Formula; Space group; expt.; Theory; Result
BaAs₂S₄; P1; -; r²SCAN+rVV10; net moment 0.00 μB/atom
potassium tetrafluorobromate; I4/mcm; formation enthalpy = -967.4 kJ/mol (quoted from Shagalov's 2010 dissertation); HSE06+D3; energy of formation -1.68 eV/atom
ordered W₀.₅Mo₀.₅Si₂; P4/mmm; -; Ziman's formula (on r²SCAN's electron-phonon coupling, with PBEsol's spin-orbit correction); rise of the phonon-limited resistivity with temperature at 300 K in r2SCAN, with any correction for spin-orbit coupling 0.421 % per K
GaCo₅; P6̄2m; -; r2SCAN meta-GGA; "largest atomic moment 1.88 μB; magnetisation 1.51 T; size of the spin polarisation at Fermi level 44 %; lead of parallel spins over the best other order 103 meV per magnetic atom"